Calculated properties

| compound | symmetry | system | theory | remark | result | expt. |
|---|---|---|---|---|---|---|
| MoPdB2 | Pnma | - | DFT-r2SCAN | - | density of states N(E) averaged over approximately E$_{F}$ ± 0.4 eV 0.247 states/eV per atom | - |
| magnesium iron arsenide MgFe$_{6}$As$_{4}$ | P-6m2, no. 187 | - | PBEsol+SOC | - | density of states N(E) averaged over approximately E$_{F}$ ± 0.4 eV 1.141 states/eV per atom; largest atomic spin magnetic moment 1.346 μB; magnitude of the largest atomic orbital magnetic moment 0.057 μB | - |
| lutetium bromide Lu$_{2}$Br$_{5}$ | P2$_{1}$/m, no. 11 | under uniaxial strain of +3% in the [010] direction, other dimensions fixed | HISS | doubtful: the average over energy may be far from the value at the Fermi level itself, and can even change the other way | density of states N(E) averaged over approximately E$_{F}$ ± 0.4 eV 0.356 states/eV per atom | - |
| CMoNTa | P3m1, no. 156 | under biaxial strain of -0.5% in the (0001) plane | DFT-r2SCAN | - | density of states N(E) averaged over approximately E$_{F}$ ± 0.4 eV 0.361 states/eV per atom; energy relative to the unstrained structure 1.262 meV per atom; mean biaxial stress (tension positive) -3.664 GPa | - |
| Ti$_{2}$Ag intermetallic | Cmmm, no. 65 | - | DFT-PBEsol | - | density of states N(E) averaged over approximately E$_{F}$ ± 0.4 eV 1.517 states/eV per atom; degree of spin polarisation around E$_{F}$ 4.16 %; largest atomic spin magnetic moment 0.417 μB; relative energy vs. I4/mmm ordering 156.6 meV per atom | - |
| Ca$_{2}$Hf$_{2}$Ni$_{11}$Pd intermetallic | I4/mmm, no. 139 | - | DFT-r2SCAN | - | density of states N(E) averaged over approximately E$_{F}$ ± 0.4 eV 0.676 states/eV per atom; degree of spin polarisation around E$_{F}$ -50.35 %; largest atomic spin magnetic moment 0.414 μB | - |
| TiRhCoIn intermetallic | I-4m2, no. 119 | - | DFT-HSE06 | - | density of states N(E) averaged over approximately E$_{F}$ ± 0.4 eV 0.274 states/eV per atom; largest atomic spin magnetic moment 1.760 μB | - |
| Cd2Si2PAs3 | P1 | P1 order with 58% unlike pairs | DFT-PBEsol | - | density of states N(E) averaged over approximately E$_{F}$ ± 0.4 eV 0.174 states/eV per atom; relative energy vs. C2 ordering 96.14 meV per atom | - |
| Y$_{3}$Pd$_{2}$Al$_{7}$ intermetallic | R-3m, no. 166 | - | r2SCAN+rVV10 | - | density of states N(E) averaged over approximately E$_{F}$ ± 0.4 eV 0.447 states/eV per atom | - |
| PbSn4HgSe6 | P2/m | - | DFT-PBEsol | - | density of states N(E) averaged over approximately E$_{F}$ ± 0.4 eV 0.273 states/eV per atom | - |
| tin platinum selenide Sn$_{3}$Pt$_{2}$Se$_{10}$ | P-3m1, no. 164 | under biaxial strain of -2% in the (0001) plane | rev-vdW-DF2 | - | density of states N(E) averaged over approximately E$_{F}$ ± 0.4 eV 0.160 states/eV per atom; energy relative to the unstrained structure 8.099 meV per atom; mean biaxial stress (tension positive) -2.748 GPa | - |
| CaLaLiIn intermetallic | P-43m, no. 215 | - | OFR2 | - | density of states N(E) averaged over approximately E$_{F}$ ± 0.4 eV 0.833 states/eV per atom | - |
| vanadium cobalt germanide VCo$_{4}$Ge$_{6}$ | I-42m, no. 121 | - | DFT-PBEsol | doubtful: the average over energy may be far from the value at the Fermi level itself, and can even change the other way | density of states N(E) averaged over approximately E$_{F}$ ± 0.4 eV 0.648 states/eV per atom | - |
| Ni$_{2}$AuCuIn$_{8}$ intermetallic | P422, no. 89 | - | HSEsol | - | density of states N(E) averaged over approximately E$_{F}$ ± 0.4 eV 0.348 states/eV per atom | - |
| MnPt9Au2 | P4/mmm | +0.75% biaxial strain in the (100) plane | DFT-PBEsol | - | density of states N(E) averaged over approximately E$_{F}$ ± 0.4 eV 0.986 states/eV per atom; degree of spin polarisation around E$_{F}$ 7.99 %; largest atomic spin magnetic moment 3.673 μB; energy relative to the unstrained structure 1.161 meV per atom; mean biaxial stress (tension positive) 1.665 GPa | - |
| As$_{2}$In$_{6}$NPSb$_{2}$ | Cm, no. 8 | (001) biaxial strain, ε$_{∥}$ = +2.4%, ε$_{⊥}$ = 0 | DFT-PBEsol | - | density of states N(E) averaged over approximately E$_{F}$ ± 0.4 eV 0.159 states/eV per atom; energy relative to the unstrained structure 11.58 meV per atom; mean biaxial stress (tension positive) 2.712 GPa | - |
| C$_{3}$Ge$_{4}$Si$_{6}$Sn | Cm, no. 8 | under uniaxial strain of +1.5% in the [100] direction, other dimensions fixed | DFT-r2SCAN | - | density of states N(E) averaged over approximately E$_{F}$ ± 0.4 eV 0.162 states/eV per atom | - |
| CoGe$_{2}$ (cobalt digermanide) | Cmce, no. 64 | - | DFT-PBEsol | - | density of states N(E) averaged over approximately E$_{F}$ ± 0.4 eV 0.446 states/eV per atom | - |
| B$_{3}$Ga$_{3}$N$_{4}$P$_{2}$ | P3m1, no. 156 | - | DFT-r2SCAN | - | density of states N(E) averaged over approximately E$_{F}$ ± 0.4 eV 0.089 states/eV per atom | - |
| vanadium tin selenide VSn$_{3}$Se$_{8}$ | P-3m1, no. 164 | - | DFT (LDA) | - | density of states N(E) averaged over approximately E$_{F}$ ± 0.4 eV 0.354 states/eV per atom; degree of spin polarisation around E$_{F}$ 57.53 %; largest atomic spin magnetic moment 1.342 μB | - |
| barium cobalt oxide Ba$_{3}$Co$_{2}$O$_{6}$ | I4/mmm, no. 139 | - | OFR2 | - | density of states N(E) averaged over approximately E$_{F}$ ± 0.4 eV 0.673 states/eV per atom; degree of spin polarisation around E$_{F}$ -59.91 %; largest atomic spin magnetic moment 2.334 μB | - |
| aluminum gallium tin selenide AlGa$_{3}$Sn$_{4}$Se$_{4}$ | Pm, no. 6 | lattice fixed to that of AlGa$_{3}$Sn$_{4}$Te$_{4}$ | BEEF-vdW | - | density of states N(E) averaged over approximately E$_{F}$ ± 0.4 eV 0.169 states/eV per atom | - |
| Sc$_{2}$SiTe$_{5}$Y$_{3}$ | C2/m, no. 12 | under biaxial strain of -0.8% in the (010) plane | DFT-PBEsol | - | density of states N(E) averaged over approximately E$_{F}$ ± 0.4 eV 0.282 states/eV per atom; energy relative to the unstrained structure 1.594 meV per atom; mean biaxial stress (tension positive) -1.173 GPa | - |
| pyrochlore Lu$_{2}$O$_{7}$V$_{2}$ | - | P = 4 GPa | DFT-PBEsol | - | density of states N(E) averaged over approximately E$_{F}$ ± 0.4 eV 0.476 states/eV per atom; degree of spin polarisation around E$_{F}$ 97.57 %; largest atomic spin magnetic moment 0.996 μB | Lu2O7V2 (Fd-3m) at ambient pressure: ordered moment 0.95 μB (powder, for V, 5 K, SQUID saturation moment per V) |